First-principles data

With DFT (PBEsol), we obtain for As4 Be1 Mg1 Si2 (space group I-4, tetragonal) an elastic Debye temperature of 379.5 K.

With HISS, we obtain for monoclinic Cu2GeS3 (biaxially strained by -1.5% in the (001) plane) a volume of 18.0 Å³ per atom.

Calculations on S2 Se4 Sn3 (space group P-3m1, trigonal) (biaxially strained by +1.5% in the (0001) plane) with HSE06+D3 yield a lowest optical phonon at the zone centre (negative if imaginary) of 19.33 cm⁻¹.

Measurements on InP (P63mc) find a band gap of 1.42 eV (nanostructure, 300 K, photoluminescence). Calculations on wurtzite InP (space group P63mc, hexagonal) (uniaxially strained by +1.5% along [1-100]) with PBEsol+D3 yield a calculated band gap of 0.67 eV.